Computed values

Al2NP in R3m; revPBE; volume: 15.4 Å³ per atom
fcc Co; PBE; elastic constant C12: 171.1 GPa; elastic constant C44: 143.2 GPa; largest spin moment on one atom: 1.680 μB; vs measured: C12 = 160 GPa (298 K), C44 = 92 GPa (298 K); Co (cubic close-packed (fcc), nanocrystalline, Fm-3m): ordered moment = 1.8 μB (film, 21.6 nm, for Co, 300 K, SQUID magnetometry)
tetragonal CuNd₂O₄ in I4/mmm, No. 139, (001) biaxial strain, ε = -1.5%; HSE06; calculated band gap: 0.00 eV
tetragonal HgMnBa₂S₄ in P4/mmm, No. 123, sheared by +1.5% between the [100] and [001] axes; PBE; mean distance to the nearest neighbour: 2.581 Å; shortest distance from Hg to its first shell of neighbours: 2.402 Å; longest distance from Hg to its first shell of neighbours: 2.402 Å
ScAgI4 in P2/m; PET-OMat-S+D3(BJ) (machine-learned potential); bulk modulus: 18 GPa
cubic AlAgPtMn in F4̄3m, No. 216; PBEsol; volume: 14.9 Å³ per atom
MnS in Cmc21; PBEsol; density: 3.715 g/cm³; mean distance to the nearest neighbour: 2.319 Å; lattice constant a: 3.823 Å; lattice constant b: 6.418 Å; lattice constant c: 6.339 Å; mean distance from the S site to its 4 nearest neighbours: 2.330 Å; vs measured: MnS (cubic, Fm-3m): density = 3.99 g/cm³ (theoretical density)
Sb₂Se₂Te, two-dimensional crystal, biaxial strain ε_∥ = +2.25%; r2SCAN; hole mass (harmonic mean over directions): 0.520 m_e
SnPtSe4 in P2/m, +0.5% biaxial strain in the (100) plane; rev-vdW-DF2; density of states within about 0.2 eV of the Fermi level: 0.103 states/eV per atom; energy relative to the unstrained cell: 0.431 meV/atom; mean in-plane stress, positive in tension: 0.577 GPa
zinc-blende Si₀.₅Ge₀.₅; r2SCAN; energy relative to the P3m1 structure: -12.09 meV/atom
cubic Hg₂Pt₂O₇ in Fd3̄m, No. 227, +1% strain applied along the [001] axis; PBE; density: 10.84 g/cm³; mean distance to the nearest neighbour: 2.062 Å; shortest distance from Pt to its first shell of neighbours: 1.991 Å; longest distance from Pt to its first shell of neighbours: 2.000 Å; mean transverse strain: -0.317 %
tetragonal NiBaS₂ in P4/nmm, No. 129, -2% strain applied along the [110] axis; vdW-DF2; volume: 23.5 Å³ per atom; vs measured: unstrained NiBaS2 (P4/nmm): volume = 21.82 Å³/atom (diffraction)